Simulation summary

We ran HSE06 hybrid DFT on BaSrCd₂Cr₄O₁₆ in P4̄m2, tetragonal and found that its V/N is 14.9 Å3/atom. When Sc6Zn6Sn2Si in C2/m is calculated with r2SCAN meta-GGA, the V/N is 18.5 Å3/atom. When Ni₃B in I4̄, tetragonal is calculated with DFT (PBEsol), the V/N is 9.0 Å3/atom. In experiments on Ni3B (Pnma), the volume is 9.48 Å³/atom (293 K, diffraction). We ran DFT (PBEsol) on Zr₄N₄TeSe in C2/m, monoclinic and found that its V/N is 15.6 Å3/atom. We ran DFT (PBEsol) on Ag₅AuCu₁₀ in Immm, orthorhombic and found that its V/N is 13.5 Å3/atom. When MnPd₃PtZn₃ in Pmmm, orthorhombic is calculated with DFT (PBEsol), the V/N is 13.9 Å3/atom. When Ti₃TaC₃ in Cmcm, orthorhombic is calculated with r2SCAN meta-GGA, the V/N is 11.6 Å3/atom. When hexagonal CdTe is calculated with DFT (PBEsol), the V/N is 33.9 Å3/atom. In experiments on CdTe (F-43m), the volume is 34.01 Å³/atom (diffraction). We ran HSE06 hybrid DFT on CaTi₂WO₈ in C2/m, monoclinic and found that its V/N is 12.3 Å3/atom. When Hf₂NiAs in P2₁/m, monoclinic is calculated with DFT (PBEsol), the V/N is 16.7 Å3/atom. We ran MACE-MPA-0 (machine-learned potential) on Co6NiAgCu4 in Cm and found that its V/N is 11.9 Å3/atom. We ran optPBE-vdW on Sr₄FeCo₃N₈ in Cm, monoclinic and found that its V/N is 14.2 Å3/atom. We ran DFT (PBEsol) on CdHg₂Zn₃Te₆ in Pmm2, orthorhombic and found that its V/N is 31.1 Å3/atom. When CsKTl2Se4 in I422 is calculated with WC, the V/N is 31.0 Å3/atom. When Sr₃Zn₃Si₂Ge in R32, rhombohedral is calculated with HSE06 hybrid DFT, the V/N is 24.6 Å3/atom. We ran rev-vdW-DF2 on Al₃In₂GaSe₆ in Cm, monoclinic and found that its V/N is 26.5 Å3/atom.